Computed values

HSE06 hybrid DFT run on cesium copper zirconium sulfide CsCuZrS3 (Cmcm) finished: calculated VBM–CBM gap = 1.5 eV; vs experiment: band gap 1.42 eV (diffuse reflectance)